Simulation summary

[optB88-vdW] HgSnN2 [I-42d], on the lattice of CdSnN2: frequency of the lowest Γ-point optical mode (negative values denote imaginary frequencies) = 56.75 cm⁻¹
[GGA-PBEsol] NaCuSe [P6_3/mmc, No. 194]: frequency of the lowest Γ-point optical mode (negative values denote imaginary frequencies) = 43.29 cm⁻¹
[r²SCAN] ordered Al0.5Ga0.5N [R3m, No. 160]: frequency of the lowest Γ-point optical mode (negative values denote imaginary frequencies) = 117.8 cm⁻¹, one-third of the trace of the high-frequency dielectric tensor = 4.802, n_avg (long-wavelength limit, mean over directions) = 2.191, extraordinary minus ordinary refractive index = -0.006; vs observed: Al0.5Ga0.5N (alloy, P63mc): electronic permittivity = 4.4 (film, in the basal plane, infrared ellipsometry)
[HSE12] Ta3Ag [Pm-3n, No. 223]: frequency of the lowest Γ-point optical mode (negative values denote imaginary frequencies) = -233.8 cm⁻¹
[HISS] InTaO4 [I41/a], on the lattice of BiTaO4: frequency of the lowest Γ-point optical mode (negative values denote imaginary frequencies) = -68.58 cm⁻¹
[r2SCAN+D3(BJ)] MgMoN2 [P63/mmc], +1.5% biaxial strain in the (10-10) plane: frequency of the lowest Γ-point optical mode (negative values denote imaginary frequencies) = 117.6 cm⁻¹, one-third of the trace of the high-frequency dielectric tensor = 11.14, n_avg (long-wavelength limit, mean over directions) = 3.337
[r²SCAN] InSnCu4 [F-43m]: frequency of the lowest Γ-point optical mode (negative values denote imaginary frequencies) = 60.43 cm⁻¹
[r²SCAN] 8H-ZnS [P63mc], -3.6% biaxial strain in the (10-10) plane: frequency of the lowest Γ-point optical mode (negative values denote imaginary frequencies) = 31.48 cm⁻¹
[GGA-PBEsol] GaAlNP [R3m, No. 160], (0001)-plane biaxial strain: +1%: frequency of the lowest Γ-point optical mode (negative values denote imaginary frequencies) = 115.5 cm⁻¹
[HISS] silicon disulfide (SiS2) [Pna2_1, No. 33], (001)-plane biaxial strain: +1.5%: frequency of the lowest Γ-point optical mode (negative values denote imaginary frequencies) = 92.75 cm⁻¹
[GGA-PBEsol] HfMnAu4 [C2/m, No. 12], [010]–[100] shear strain: +1.5%: frequency of the lowest Γ-point optical mode (negative values denote imaginary frequencies) = 67.80 cm⁻¹
[r2SCAN+D3(BJ)] ScGeTe3 [P-31m, No. 162]: frequency of the lowest Γ-point optical mode (negative values denote imaginary frequencies) = 56.23 cm⁻¹
[HSE] Ta2WSiC4 [P3m1, No. 156], (0001)-plane biaxial strain: +0.8%: frequency of the lowest Γ-point optical mode (negative values denote imaginary frequencies) = 59.28 cm⁻¹
[GGA-PBEsol] chalcopyrite CuBS2, under uniaxial strain of -1% in the [110] direction: frequency of the lowest Γ-point optical mode (negative values denote imaginary frequencies) = 103.7 cm⁻¹, one-third of the trace of the high-frequency dielectric tensor = 8.694, n_avg (long-wavelength limit, mean over directions) = 2.949
[r2SCAN+D3(BJ)-ATM] SrPtWO6 [P312, No. 149]: frequency of the lowest Γ-point optical mode (negative values denote imaginary frequencies) = 94.47 cm⁻¹, one-third of the trace of the high-frequency dielectric tensor = 4.808, n_avg (long-wavelength limit, mean over directions) = 2.193, extraordinary minus ordinary refractive index = -0.566
[GGA-PBEsol] Ti2GaO [R3m]: frequency of the lowest Γ-point optical mode (negative values denote imaginary frequencies) = 122.2 cm⁻¹
[SOGGA] Cd2SrAs2 [P-3m1, No. 164]: frequency of the lowest Γ-point optical mode (negative values denote imaginary frequencies) = 61.12 cm⁻¹
[HSE] Sn7C [Amm2]: frequency of the lowest Γ-point optical mode (negative values denote imaginary frequencies) = 26.59 cm⁻¹
[PET-OMAD-S (machine-learned potential)] ordered Si0.125Ge0.875 [I-42m, No. 121]: frequency of the lowest Γ-point optical mode (negative values denote imaginary frequencies) = 78.12 cm⁻¹
[r²SCAN] BaLa2O2 [I4/mmm, No. 139], same cell size and shape as BaY2O2: frequency of the lowest Γ-point optical mode (negative values denote imaginary frequencies) = -28.62 cm⁻¹
[SevenNet-0 (machine-learned potential)] Zn3Al [C2/m], -1% biaxial strain in the (010) plane: frequency of the lowest Γ-point optical mode (negative values denote imaginary frequencies) = 62.51 cm⁻¹
[MACE-MPA-0 (machine-learned potential)] VNbC2 [P-6m2, No. 187]: frequency of the lowest Γ-point optical mode (negative values denote imaginary frequencies) = 146.0 cm⁻¹
[SevenNet-l3i5 (machine-learned potential)] TaPd2 [Immm, No. 71]: frequency of the lowest Γ-point optical mode (negative values denote imaginary frequencies) = 97.19 cm⁻¹
[N12] AgCdIrH6 [F-43m, No. 216]: frequency of the lowest Γ-point optical mode (negative values denote imaginary frequencies) = -327.2 cm⁻¹, one-third of the trace of the high-frequency dielectric tensor = 6.224, n_avg (long-wavelength limit, mean over directions) = 2.495, extraordinary minus ordinary refractive index = 0.000
[PET-OMat-S (machine-learned potential)] HfNiCuIn [F-43m, No. 216]: frequency of the lowest Γ-point optical mode (negative values denote imaginary frequencies) = 125.6 cm⁻¹
[GGA-PBEsol] FeNi7 [Fm-3m, No. 225], same cell size and shape as FePd7: frequency of the lowest Γ-point optical mode (negative values denote imaginary frequencies) = 64.62 cm⁻¹
[HSE] VNbSiGe [Pmm2]: frequency of the lowest Γ-point optical mode (negative values denote imaginary frequencies) = 153.0 cm⁻¹
[GGA-PBEsol] ordered Ga0.4Al0.6P0.2Sb0.8 [R3m, No. 160]: frequency of the lowest Γ-point optical mode (negative values denote imaginary frequencies) = 36.24 cm⁻¹
[r²SCAN] KGaSe2 [C2/c], +2.4% biaxial strain in the (001) plane, other dimensions held: frequency of the lowest Γ-point optical mode (negative values denote imaginary frequencies) = 25.75 cm⁻¹, one-third of the trace of the high-frequency dielectric tensor = 4.049, n_avg (long-wavelength limit, mean over directions) = 2.012
[GGA-PBEsol] B2 NiMn [Pm-3m], -0.8% uniaxial strain along [110]: frequency of the lowest Γ-point optical mode (negative values denote imaginary frequencies) = 256.6 cm⁻¹
[r²SCAN] ordered LaMg0.5Cd0.5 [P4/mmm, No. 123]: frequency of the lowest Γ-point optical mode (negative values denote imaginary frequencies) = 80.84 cm⁻¹
[GGA-PBEsol] BaAlAgGe2 [I-4m2, No. 119]: frequency of the lowest Γ-point optical mode (negative values denote imaginary frequencies) = -64.20 cm⁻¹